Calculated properties

| formula | space group | case | theory | remark | V/N [Å³ per atom] | observed |
|---|---|---|---|---|---|---|
| W$_{4}$S$_{5}$Se$_{3}$ | Pm, #6 | +3% biaxial strain in the (001) plane | r2SCAN+D3(BJ) | - | 19.9 | - |
| AuCuSn$_{2}$ | P-3m1, #164 | -1.5% uniaxial strain along [0001] | LDA | - | 19.7 | - |
| LiScTe$_{4}$ | P2$_{1}$/c, #14 | - | MACE-MPA-0+D3(BJ) (machine-learned potential) | - | 27.5 | - |
| face-centered cubic Au | - | - | GGA-PBE | - | 17.9 | volume 16.88 Å³/atom (293 K, diffraction) |
| HgZnSSe | P3m1 | - | Stillinger-Weber (force field) | - | 23.9 | - |
| MnP-type WP | Pnma, #62 | +1% uniaxial strain along [100] | GGA-PBE | - | 14.8 | unstrained WP (Pnma): volume 14.39 Å³/atom (diffraction) |
| CoCu | P-6m2 | - | MEAM (force field) | - | 11.6 | - |
| Ta$_{3}$SnS$_{8}$ | Imm2, #44 | - | LDA | - | 18.6 | - |
| NbMoSSe$_{3}$ | P3m1, #156 | - | PBE+D3(BJ) | - | 19.8 | - |
| PdPtNi$_{2}$ | Cmmm, #65 | - | GGA-PBEsol | - | 12.7 | - |
| ThSbTe | P4/nmm, #129 | - | GGA-PBEsol | - | 28.9 | - |
| orthorhombic BaBr$_{2}$ | Pnma, #62 | at 8 GPa | SevenNet-0+D3(BJ) (machine-learned potential) | doubtful: it relaxed to a cell whose proportions differ from the given one's by over 8% | 27.5 | BaBr2 (Pnma) at ambient pressure: volume 33.90 Å³/atom (diffraction) |
| Ag | Fm-3m | - | optB86b-vdW | - | 17.1 | volume 16.87 Å³/atom (diffraction) |
| Lu$_{4}$Bi$_{3}$P | Pm-3m, #221 | - | PBE+D4 | - | 27.4 | - |
| NaLi$_{2}$H$_{3}$ | P-3m1, #164 | +1% uniaxial strain along [11-20] | GGA-PBEsol | - | 9.9 | - |
| MgZn | R-3m, #166 | - | PET-OMAD-S (machine-learned potential) | - | 17.8 | - |